Benchmark for LaZn2 (Imma)

Formation energy: lab: -101 kJ/mol, or -0.349 eV per atom (formation enthalpy, give or take 0.061, at 298 K, by solution calorimetry in tin) | calculated: DFT (PBEsol) -0.351 eV/atom; the RPA on formation and cohesion (on PBEsol's orbitals) -0.35 eV/atom; PET-OMat-S (machine-learned potential) -0.38 eV/atom; DFT (PBE) -0.371 eV/atom; r2SCAN meta-GGA -0.4 eV/atom; MACE-MPA-0 (machine-learned potential) -0.374 eV/atom; PBE+D3 -0.334 eV/atom; SevenNet-l3i5 (machine-learned potential) -0.377 eV/atom; the RPA on formation and cohesion (on r2SCAN's orbitals) -0.35 eV/atom
Volume: lab: 23.00 Å³/atom (diffraction) | calculated: PET-MAD-S 1.6 (machine-learned potential) 22.02 Å³/atom; SevenNet-l3i5 (machine-learned potential) 22.75 Å³/atom; MACE-MPA-0 (machine-learned potential) 22.75 Å³/atom; DFT (PBE) 22.53 Å³/atom; DFT (PBEsol) 21.11 Å³/atom; PET-OMat-S (machine-learned potential) 22.54 Å³/atom; r2SCAN meta-GGA 22.1 Å³/atom; PBE+D3 21.61 Å³/atom; AM05 21.19 Å³/atom